Computed values

## zinc-blende cuprous chloride, under uniaxial strain of +4.5% in the [110] direction
GFN1-xTB (tight binding) results
energy relative to the unstrained cell: 5.022 meV/atom
uniaxial stress, positive in tension: 1.787 GPa

## Na2BaMgP2O8 (P-3), -2.25% biaxial strain in the (0001) plane, other dimensions held
GGA-PBE results
static dielectric constant: 10

## Sc4GeO8 (C2/m)
MACE-MPA-0 (machine-learned potential) results
remark: without LO-TO splitting
highest zone-center phonon: 666 cm⁻¹

## tetragonal BAlN2 (P-4m2)
GGA-PBEsol results
remark: doubtful
hole mass (harmonic mean over directions): 0.714 m_e

## tetragonal GeScBiTe4 (I-4m2), under uniaxial strain of +3% in the [001] direction
GGA-PBEsol results
energy relative to the unstrained cell: 8.400 meV/atom
uniaxial stress, positive in tension: 2.733 GPa

## trigonal ordered AlSe0.75S0.25 (P3m1)
MACE-MPA-0+D3(BJ) (machine-learned potential) results
shear modulus (Hill average): 19.95 GPa
Young's modulus (Hill average): 51.16 GPa
elastic constant C11: 98.16 GPa
elastic constant C12: 34.95 GPa
elastic constant C13: 15.74 GPa
elastic constant C33: 50.12 GPa

## rhombohedral Fe2BiLaO6 (R3), (0001) plane strained biaxially by -1.6%
HSE results
magnetic moment: 1.0 μB per atom

## YLuTa2O8 (C2), +3% uniaxial strain along [010], other dimensions held
r²SCAN results
remark: doubtful
electron effective mass: 1.47 electron masses

## MnFe2Co (Pmmm), -2.25% uniaxial strain along [100]
GGA-PBEsol results
density of states within about 0.2 eV of the Fermi level: 0.951 states/eV per atom
mean Fermi velocity: 2.548 10⁵ m/s
spin polarisation near the Fermi level: 52.65 %
largest spin moment on one atom: 2.500 μB
energy relative to the unstrained cell: 3.470 meV/atom
uniaxial stress, positive in tension: -4.663 GPa

## cubic ordered Ca0.5Sr0.5SnO3 (Fm-3m)
RPBE results
remark: doubtful: it includes the strain energy of another functional's geometry
energy relative to the P4/mmm structure: 1.23 meV/atom

## orthorhombic In4Au (Ccce), (010) plane strained biaxially by -1%
r²SCAN results
theoretical band gap: 0.0 eV

## orthorhombic NbTaO5 (Pmc21), (010) plane strained biaxially by +3%
GGA-PBE results
electron effective mass: 1.02 electron masses

## hexagonal tin(IV) selenide (P63/mmc)
optB88-vdW results
volume: 27 Å³ per atom
lab value: SnSe2 (P-3m1): volume = 25.73 Å³/atom (diffraction)

## tetragonal Ni2Pt (I4/mmm)
GGA-PBE results
lowest optical phonon at the zone centre (negative if imaginary): 132.8 cm⁻¹

## monoclinic NiCo2Li3O6 (C2/m), (001) plane strained biaxially by +1.6%
GGA-PBEsol results
volume: 8 Å³ per atom

## rhombohedral lithium hydroxide (R3m)
PBE0 results
theoretical smallest direct gap: 7.511 eV